DFT results

With DFT-r2SCAN, we obtain for Rb2KTaSe4 [C2/c] a density of 3.80 g/cm³ and a cohesive energy of 3.86 eV/atom.

Calculations on Mo₂UN₆ [Amm2] with DFT-r2SCAN yield a formation energy of -0.34 eV/atom.

Calculations on Gd₂Cl₃ (gadolinium sesquichloride) [C2/m] with r2SCAN+rVV10 yield a volume of 26.6 Å³/atom. When it is measured, the volume is 26.74 Å³/atom (diffraction).

Calculations on delafossite silver aluminium oxide [R3̄m] with DFT-r2SCAN yield a formation energy of -2.17 eV/atom.

With DFT-r2SCAN, we obtain for Cr₃O₈ [P1̄] a largest atomic moment of 1.55 μB, a magnetisation of 0.00 T and a lead of parallel spins over the best other order of -8 meV per magnetic atom.

With r2SCAN+D4, we obtain for BiAsI₂Br₄ [P1̄] a formation energy of -0.54 eV/atom.

Calculations on InYCl₄ [C2/c] with r2SCAN+rVV10 yield a volume of 29.0 Å³/atom.

With DFT-r2SCAN, we obtain for BeZrB₄ [Cmmm] a density of 4.59 g/cm³, an energy above competing phases of 68 meV/atom, a cohesive energy of 6.23 eV/atom and a states at Fermi level of 0.15 per eV per atom.

Calculations on CdBa₂As₂ [Cmc2₁] with DFT-HSE06 yield a volume of 32.8 Å³/atom. In experiments on it, the volume is 32.18 Å³/atom (150 K, diffraction).

Calculations on TiBi₂Rb₂S₆ [P3̄1m] with r2SCAN+rVV10 yield a net magnetic moment of 0.00 μB/atom.

With r2SCAN+rVV10, we obtain for FeC₂N₂ [P4₂/mnm] a volume of 11.6 Å³/atom.

With r2SCAN+U, we obtain for Fe₃AgO₆ [P6₃/mcm] (remark: the magnetic order is undecided) a net magnetic moment of 0.70 μB/atom.